Simulation summary

Crystal & Space group & Case & experiment & Functional & Remark & Result \\
\hline
Sc$_4$RuIr$_3$ & Im-3m & - & - & GGA-PBEsol & - & volume 16.1 Å³ per atom \\
NbNi3 & Pmmn & -0.8% biaxial strain in the (010) plane & - & HSE & - & density of states within about 0.2 eV of the Fermi level 0.404 states/eV per atom; energy relative to the unstrained cell 2.153 meV/atom; mean in-plane stress, positive in tension -3.514 GPa \\
Sr$_2$PtAl & Amm2 & - & - & BEEF-vdW & - & density of states within about 0.2 eV of the Fermi level 0.661 states/eV per atom; mean Fermi velocity 4.192 10⁵ m/s \\
Pd5Ge & C2/m & - & - & HSE & - & energy of formation -0.42 eV per atom \\
In$_2$SSe$_2$ & Cm & - & - & SevenNet-0+D3(BJ) (machine-learned potential) & - & volume 27.5 Å³ per atom \\
CuCNS & P6$_3$mc & - & a = 3.85, c = 10.938 Å; CuCNS (phase not stated): density 2.85 g/cm³ (288 to 298 K) & r²SCAN & - & lattice constant a 3.789 Å; lattice constant c 10.91 Å; density 2.977 g/cm³; mean distance to the nearest neighbour 1.469 Å \\
MgZn4Se2STe2 & Cm & - & - & HSE & - & mean distance from Se to its 4 nearest neighbours 2.507 Å; mean distance from S to its 4 nearest neighbours 2.419 Å \\
NaCaInF$_6$ & P3 & - & - & SevenNet-0 (machine-learned potential) & - & energy of formation -2.99 eV per atom \\
ZnLaNi$_2$As$_2$ & P-3m1 & constrained to the MgLaNi$_2$As$_2$ lattice & - & r²SCAN & - & resistivity times mean free path, ρλ (along c) 17.49 10⁻¹⁶ Ω m² \\
HfOHI & R-3m & - & - & MACE-MPA-0+D3(BJ) (machine-learned potential) & - & lowest optical phonon at the zone centre (negative if imaginary) 47.47 cm⁻¹ \\
Zr$_2$IrPtCu$_2$Al$_2$ & P-4m2 & - & - & HSE & doubtful: it includes the strain energy of another functional's geometry & energy of formation -0.82 eV per atom \\
KLi$_2$VSe$_4$ & I-42m & - & - & GGA-PBEsol & - & elastic Debye temperature 185.1 K \\